Simulation summary

TPSS run on antifluorite K2O (space group Fm-3m), -0.8% uniaxial strain along [111] finished: calculated band gap = 2.26 eV
DFT-PBEsol run on SnSi2CGe2 (space group P3m1, no. 156) finished: volume = 19.4 Å³ per atom
rev-vdW-DF2 run on NbWS2Te2 (space group P-6m2, no. 187), shear strain of +1.5% between the [11-20] and [0001] directions finished: density of states within about 0.2 eV of the Fermi level = 0.742 states/eV per atom, energy relative to the unstrained cell = 0.280 meV/atom, shear stress = 0.263 GPa
PBE0@PBE run on In2SeS (space group P-6m2, no. 187), pressurized to 1 GPa finished: calculated band gap = 1.77 eV
DFT (LDA) run on Ge2Bi2STe4 (space group Cm, no. 8) finished: calculated band gap = 0.28 eV
DFT-PBE run on TiMo3N4 (space group P-6m2, no. 187) finished: volume = 10.0 Å³ per atom
DFT-PBEsol run on SnPbSeTe (space group Pm, no. 6) finished: formation energy = -0.39 eV per atom
PET-OMAD-S (machine-learned potential) run on ScAlN2 (space group P-3m1, no. 164), +1.5% isotropic strain within the (0001) plane finished: energy relative to the unstrained cell = 7.203 meV/atom, mean in-plane stress, positive in tension = 7.756 GPa
DFT-PBE run on Al4As3P (space group P-43m, no. 215) finished: volume = 22.8 Å³ per atom
DFT-PBE run on Mn2PdZn (space group P4/mmm) (remark: not the ground state) finished: density = 7.970 g/cm³, mean distance to the nearest neighbour = 2.661 Å, lattice constant a = 3.103 Å, lattice constant c = 6.095 Å, mean distance from the Pd site to its 14 nearest neighbours = 2.860 Å
hybrid DFT (HSE06) run on Sn8S2Se3Te3 (space group Pmm2, no. 25), (010) plane strained biaxially by +2%, remaining dimensions unchanged finished: calculated band gap = 0.23 eV
revPBE+D3(BJ) run on SrZnOTe (space group Cmcm, no. 63) finished: calculated band gap = 1.43 eV
DFT-PBEsol run on antiperovskite Ca3PbO (space group Pm-3m), at 1 GPa (remark: doubtful) finished: shear modulus (Hill average) = 46.12 GPa, Young's modulus (Hill average) = 110.8 GPa, elastic constant C11 = 110.0 GPa, elastic constant C12 = 37.49 GPa, elastic constant C44 = 54.15 GPa, Poisson's ratio (Hill average) = 0.201
DFT-PBEsol run on BiF3 (space group Pnma), -1% biaxial strain in the (001) plane finished: lattice constant a = 6.687 Å, lattice constant b = 7.099 Å, lattice constant c = 4.455 Å, density = 8.353 g/cm³, mean distance to the nearest neighbour = 2.381 Å, shortest distance from Bi to its first shell of neighbours = 2.377 Å [experiment: BiF3 (Pnma): a = 6.56, b = 7.017, c = 4.845 Å (powder XRD, on the paper's own axes); unstrained BiF3 (phase not stated): density = 8.32 g/cm³]
DFT-PBE run on B2 IrAl (space group Pm-3m) finished: volume = 13.7 Å³ per atom
PBE+U run on CsNiHfF7 (space group Cmcm) finished: volume = 15.5 Å³ per atom